Simulation summary

Formula  Symmetry  Case  Theory  Remark  Result  observed
GaAlN2  No. 156  -  DFT (PBEsol)  -  a 3.147 angstrom; cell parameter along the c axis 15.28 angstrom; density 4.743 g/cm³; avg. NN distance r_NN 1.910 angstrom; shortest N nearest-neighbour distance 1.898 angstrom; longest N bond length in the first coordination shell 1.962 angstrom  -
ZnFeO2  No. 123  -  DFT-LDA  -  density of states at the Fermi energy 0.556 states/eV per atom; average Fermi velocity 2.281 10⁵ m/s; spin polarization near E_F -97.29 %; maximum local spin moment 3.704 μB  -
ZrWN  No. 8  -  PET-MAD-S 1.6 (machine-learned potential)  without LO-TO splitting  maximum zone-center phonon frequency (no LO-TO splitting) 620 cm⁻¹  -
MnPt3  Pm-3m  on the lattice of MnCo3  r2SCAN meta-GGA  -  electronic density of states near the Fermi level (within about 0.2 eV) 0.544 states/eV per atom; spin polarization near E_F 39.30 %; maximum local spin moment 3.229 μB  unstrained MnPt3 (Cu3Au type, Pm-3m): ordered moment 3.6 μB (for Mn, 77 K, neutron diffraction and magnetization)
Hf3CN2  C2/m  -  PET-MAD-S 1.6 (machine-learned potential)  -  lowest ω_opt(Γ) (< 0 if imaginary) 99.17 cm⁻¹  -
CoFe2O4  Fd-3m  -  RPBE  -  electronic density of states near the Fermi level (within about 0.4 eV) 0.700 states/eV per atom; spin polarization near E_F -92.56 %; maximum local spin moment 2.225 μB  -
wurtzite ZnSe  No. 186  +3% biaxial strain in the (0001) plane  PBEsol+D3  -  volume per atom 23.3 A^3/atom  unstrained ZnSe (P63mc): volume 22.39 Å³/atom (diffraction)
TaNbC2  No. 12  +1.6% uniaxial strain along [001], other dimensions held  DFT (PBEsol)  -  electronic density of states near the Fermi level (within about 0.2 eV) 0.350 states/eV per atom; energy relative to the unstrained structure 4.639 meV atom⁻¹; uniaxial stress σ (positive in tension) 9.182 GPa  -